* orthorhombic MgGa2SnN4 [Pmm2]: HLE17 (remark: doubtful) hole mass (harmonic mean over directions) 1.401 m_e
* orthorhombic BaSrHfS4 [Cmmm], (001) plane strained biaxially by +0.5%: vdW-DF3-opt2 (remark: doubtful) hole mass (harmonic mean over directions) 0.848 m_e
* LaGeO2Br [I4mm]: DFT (PBEsol) hole mass (harmonic mean over directions) 1.250 m_e
* FeSi2 [Cmce], at 2 GPa: DFT (PBEsol) (remark: doubtful) hole mass (harmonic mean over directions) 0.254 m_e [experiment: FeSi2 (Cmce) at ambient pressure: hole mass 0.9 m_e (multi-band fit to Udono's measured conductivity)]
* rhombohedral ScGe3O6H3 [R3m]: BLYP (remark: doubtful) hole mass (harmonic mean over directions) 4.164 m_e
* rhombohedral LiCa2AgCl6 [R3]: r2SCAN meta-GGA (remark: doubtful) hole mass (harmonic mean over directions) 4.036 m_e
* tetragonal ZrTiGe2O8 [I-4], (001) plane strained biaxially by -1.2%: r2SCAN meta-GGA (remark: doubtful) hole mass (harmonic mean over directions) 1.626 m_e
* rhombohedral Be2Zn5S7 [R3m], (0001) plane strained biaxially by +1%: PBEsol+D4 hole mass (harmonic mean over directions) 0.518 m_e, energy relative to the unstrained cell 1.827 meV/atom, mean in-plane stress, positive in tension 1.650 GPa
* W3MoO12 [I4mm], at 3 GPa: HSE06 hybrid DFT (remark: doubtful) hole mass (harmonic mean over directions) 1.512 m_e
* orthorhombic Cd3STe2 [Imm2], (001) plane strained biaxially by -1%: r2SCAN meta-GGA (remark: doubtful) hole mass (harmonic mean over directions) 0.232 m_e
* monoclinic C3H2F6O4S2 [P2_1], at a pressure of 4 GPa: r2SCAN+D3(BJ) (remark: doubtful) hole mass (harmonic mean over directions) 6.312 m_e
* monoclinic MgZn3Hg2Te6 [C2], (001) plane strained biaxially by -1.6%: DFT (PBEsol) hole mass (harmonic mean over directions) 0.148 m_e, energy relative to the unstrained cell 2.611 meV/atom, mean in-plane stress, positive in tension -0.837 GPa